DFT results

Crystal; Method; Cell volume per atom [Å³/atom]; measured
white tin (Sn); DFT (PBE); 28.4; volume 27.06 Å³/atom (298 K, diffraction)